First-principles data

Task: estimate the mBJ result for tetragonal BeZn3S4 (I-42m).
Answer: harmonic average of the effective mass of holes over crystal directions 0.575 m_0

Task: estimate the vdW-DF-cx result for orthorhombic Ca2SnSe2S2 (Pbam).
Answer: cell volume per atom 24.0 Å3/atom

Task: estimate the WC result for tetragonal Ru2AlGe (P4/mmm).
Answer: average DOS within approximately ±0.4 eV of the Fermi level 0.494 states/eV per atom

Q: What does r²SCAN+D3(BJ)-ATM give for trigonal YAgTe2 (P-3m1)?
A: The formation energy per atom is -1.10 eV atom⁻¹.

Task: estimate the r²SCANh result for trigonal CaInVF6 (P312).
Answer: cell volume per atom 17.8 Å3/atom

Task: estimate the vdW-DF-cx result for trigonal TaZrVN3 (P3) (keeping the TaNbVN3 lattice).
Answer: average DOS within approximately ±0.4 eV of the Fermi level 0.332 states/eV per atom

Q: What does DFT-PBEsol give for trigonal MgCa2F6 (P-31m)?
A: The cell volume per atom is 13.4 Å3/atom.

Task: estimate the hybrid DFT (HSE06) result for TiPdGe (F-43m).
Answer: cell volume per atom 17.1 Å3/atom
As measured, TiPdGe (P-62m) has a volume of 15.52 Å³/atom (293 K, diffraction).

Q: What does DFT (r2SCAN) give for monoclinic CdZn5SSe5 (Cm)?
A: The static k value is 9.4.

Q: What does DFT-PBEsol give for zincblende aluminum arsenide (F-43m) (+0.75% biaxial strain parallel to (110))?
A: The E_strain is 1.141 meV per atom and the mean in-plane stress σ∥ (positive = tensile) is 1.095 GPa.

Task: estimate the TASK result for monoclinic Gd3RbTl2S6 (C2/m).
Answer: largest single-site spin moment (m_max) 6.765 Bohr magnetons

Q: What does GFN1-xTB (tight binding) give for 3R-tungsten disulfide (R3m) (shear strain of +3.6% between the [11-20] and [1-100] directions)?
A: The E_strain is 5.757 meV per atom and the shearing stress is 3.021 GPa.

Q: What does MACE-MPA-0 (machine-learned potential) give for PdCu2Ga (P4/mmm)?
A: The cell volume per atom is 13.5 Å3/atom.

Task: estimate the DFT-PBEsol result for monoclinic K2Li2MgZnTe4 (Cm) (remark: doubtful).
Answer: static k value 9.2

Q: What does r²SCAN0 give for RbIn2ClBr2 (I4/mmm)?
A: The cell volume per atom is 36.6 Å3/atom.

Q: What does DFT (r2SCAN) give for Fe3CoNi2 (P4/mmm)?
A: The aggregate shear-wave velocity VS is 1.631 km s⁻¹ and the Debye temperature (elastic) is 247.1 K.

Task: estimate the GW (G₀W₀@r²SCAN) result for trigonal Cd5ZnS5Se (P3m1).
Answer: computed direct band gap 2.244 eV

Q: What does DFT-PBEsol give for trigonal Hf2Nb2CN3 (P-3m1)?
A: The bulk resistivity at room temperature is 42.0 micro-ohm cm.

Q: What does DFT (LDA) give for rhombohedral BeZnTe2 (R3m)?
A: The cell volume per atom is 24.1 Å3/atom.

Q: What does WC give for hexagonal W2V3C5 (P-6m2) (remark: doubtful: it includes the strain energy of another functional's geometry)?
A: The formation energy per atom is -0.22 eV atom⁻¹.

Q: What does DFT-PBEsol give for Sn2AsTe (R-3m)?
A: The bulk resistivity at room temperature is 25.7 micro-ohm cm.

Q: What does hybrid DFT (HSE06) give for cubic Ba2RuH6 (Fm-3m)?
A: The computed Eg is 3.15 eV.

Q: What does DFT-PBEsol give for monoclinic Bi2LuO4F (C2/m)?
A: The lowest zone-center optical phonon frequency (negative if imaginary) is 60.02 cm^-1, the relative permittivity εr (electronic contribution, averaged over directions) is 5.824 and the long-wavelength index of refraction (isotropic average) is 2.413.

Task: estimate the DFT (r2SCAN) result for orthorhombic In3GaAs4 (Pmm2).
Answer: cell volume per atom 27.0 Å3/atom